- Cu$_3$Au$_4$Zn$_2$ (space group C2/m): DFT-r2SCAN calculated band gap 0.0 eV
- CeS$_2$Br$_2$ (space group C2/m): DFT-HSE06 calculated band gap 1.7 eV
- KCuPu$_2$S$_4$ (space group Cmcm): DFT-HSE06 calculated band gap 1.4 eV
- Y6Mg9Co2 (space group Pnnm): DFT-r2SCAN calculated band gap 0.0 eV
- Ba$_4$InI$_2$Br (space group P2/m): DFT-HSE06 calculated band gap 0.0 eV
- iron monosilicide (FeSi) (space group P2$_1$/c): DFT-HSE06 calculated band gap 0.0 eV [observed: FeSi (B20, P213): band gap 0.06 eV (approximate value)]
- PtZnGe (space group P4/nmm): DFT-HSE06 calculated band gap 0.0 eV
- Ba$_3$SrRu$_2$O$_9$ (space group P$\bar{3}$m1): DFT-HSE06 calculated band gap 2.6 eV
- Cs$_2$Ag$_2$MgBr$_6$ (space group R$\bar{3}$m): r2SCAN+rVV10 calculated band gap 2.5 eV
- TlFeSe$_2$ (space group C2/m): DFT-HSE06 calculated band gap 1.7 eV [observed: band gap 0.68 eV (electrical conductivity vs temperature)]
- Cd$_3$BeS$_4$ (space group I$\bar{4}$2m): DFT-HSE06 calculated band gap 2.7 eV
- Mn$_2$SnF$_8$ (space group C2/m): DFT-HSE06 calculated band gap 4.0 eV
- KTlCl$_4$ (space group I4$_1$/a): r2SCAN+rVV10 calculated band gap 2.7 eV
- Na2CeInSe4 (space group P2/m): r2SCAN+rVV10 calculated band gap 0.0 eV
- CsK$_2$TeF (space group P4/mmm): r2SCAN+rVV10 calculated band gap 2.5 eV
- NaIrCl$_6$ (space group C2/c): DFT-HSE06 calculated band gap 1.0 eV
- TlRuTeO$_6$ (space group P312): DFT-HSE06 calculated band gap 1.4 eV
- LiAgPuF$_6$ (space group P$\bar{3}$1c): DFT-HSE06 calculated band gap 3.1 eV
- La$_2$PdPt$_4$Ga$_3$ (space group P$\bar{4}$m2): DFT-r2SCAN calculated band gap 0.0 eV
- LiAuO$_2$ (space group I4$_1$22): DFT-r2SCAN calculated band gap 2.0 eV
- RbAuSe$_2$S (space group C2/c): DFT-HSE06 calculated band gap 2.1 eV
- YAu6In (space group Pmm2): DFT-HSE06 calculated band gap 0.0 eV
- C$_8$H$_8$FNO$_2$ (space group P2$_1$/c): DFT-HSE06 calculated band gap 5.0 eV
- GaCrMoO$_6$ (space group P4$_2$nm): DFT-HSE06 calculated band gap 2.2 eV
- LaY$_3$S$_4$ (space group Cmmm): DFT-r2SCAN calculated band gap 0.0 eV
- RbYCdCl$_6$ (space group P$\bar{3}$1c): DFT-HSE06 calculated band gap 5.7 eV
- ZrSn(PO$_4$)$_2$ (space group C2/m): DFT-HSE06 calculated band gap 4.9 eV
- ordered AgBSe$_{0.5}$S$_{1.5}$ (space group C2): DFT-HSE06 calculated band gap 2.7 eV
- Sc2Ni2Sn3 (space group Cmcm): DFT-r2SCAN calculated band gap 0.0 eV
- antimony arsenide (SbAs) (space group R$\bar{3}$m): r2SCAN+rVV10 calculated band gap 0.0 eV [observed: SbAs (R3m): band gap 0 eV (metallic, no gap)]
- C22H18O8Zn (space group C2): DFT-HSE06 calculated band gap 3.1 eV
- Li$_4$MgMnO$_6$ (space group C2): r2SCAN+U calculated band gap 0.0 eV